Experiment gives AgCl (Fm-3m) a static permittivity of 12.3 (cerargyrite). rock-salt silver(I) chloride [Fm-3m] was studied in PBEsol, where its static relative permittivity equals 12.
A sheet of GeSb2Te4 (two layers, turned 180°, Te over Te) was studied in rev-vdW-DF2 (remark: doubtful), where its electron work function equals 4.4 eV.
InGaS₂ [Pmn2₁] was studied in HSE06@PBE, where its theoretical band-gap energy equals 2.0 eV.
Within r2SCAN+rVV10, a 2D sheet of iridium dioxide (bilayer, one layer rotated by 180°, O over deeper-lying O) is found to have an electron work function of 6.7 eV.
cubic BaTiO3 [Pm-3m] was studied in GLLB-SC (remark: doubtful), where its directionally averaged hole effective mass (harmonic mean) equals 1.358 m0.
Ag2Ga2SeSTe2 [P3m1] (2 + 2 superlattice) was studied in PET-OMat-S (machine-learned potential), where its V/N equals 23 A^3/atom.
AgPt [P4/mmm] (superlattice, 1/1 stacking) was studied in PBE, where its crystal density equals 15.18 g/cm^3, its mean nearest-neighbour distance equals 2.786 Å, its unit-cell edge length a equals 2.786 Å, its c-axis lattice parameter equals 4.268 Å, its Ag–neighbour distance averaged over the 12 closest atoms equals 2.865 Å and its Pt–neighbour distance averaged over the 12 closest atoms equals 2.865 Å.
Within vdW-DF-cx, a 2D sheet of indium monosulfide (180°-twisted bilayer with S in the hollow position) is found to have a theoretical direct band gap of 1.413 eV.
Experiment gives Li2AgBi (F-43m) a = 6.736 Å (diffraction). Within r2SCAN, Li₂AgBi [F-43m] is found to have a unit-cell edge length a of 6.792 Å, a crystal density of 7.012 g/cm^3, a mean nearest-neighbour distance of 2.941 Å and a Bi–neighbour distance averaged over the 8 closest atoms of 2.941 Å.
In the lab, In0.75Ga0.25P (P63mc) shows a band gap of 1.6 eV (nanostructure, 10 K, photoluminescence assigned to band-to-band emission). In₃GaP₄ [R3m] was studied in PBE, where its theoretical band-gap energy equals 0.6 eV.
Within rev-vdW-DF2, a sheet of MoTe2 (two layers, parallel, Te over Te) is found to have a VBM depth below vacuum of 5.1 eV.
Within PET-OMat-S (machine-learned potential), W₂VCrN₄ [P2/m] (superlattice, 1/1 stacking) is found to have a modulus of rigidity (Hill average) of 226.2 GPa, a VRH Young's modulus of 553.3 GPa, a highest Γ-point phonon frequency of the simulation cell of 641.7 cm^-1, a Poisson's ratio (Hill) of 0.223, an isotropic aggregate V_P of 7.380 km s⁻¹ and a speed of sound (shear waves, polycrystal) of 4.407 km s⁻¹.
Measurements on LiNbO3 (R3c) find a = 5.148, c = 13.848 Å (powder XRD). ferroelectric LN [R3c] was studied in PBEsol (remark: doubtful), where its c-axis lattice parameter equals 13.81 Å.
CsRbCa₂Y₂Te₆ [Amm2] (superlattice, 1/1 stacking) was studied in PBE, where its crystal density equals 4.162 g/cm^3, its mean nearest-neighbour distance equals 3.143 Å, its unit-cell edge length a equals 12.23 Å, its lattice parameter b equals 4.743 Å, its c-axis lattice parameter equals 17.08 Å and its Cs–neighbour distance averaged over the 13 closest atoms equals 4.312 Å.
MoWGe₂Si₂ [P4mm] (superlattice, 1/1 stacking) was studied in SevenNet-l3i5 (machine-learned potential), where its V/N equals 15 A^3/atom.
Experiment gives CsCl (Fm-3m) a volume of 43.24 Å³/atom (diffraction). rock-salt cesium chloride was studied in PET-OMAD-S (machine-learned potential), where its V/N equals 41 A^3/atom.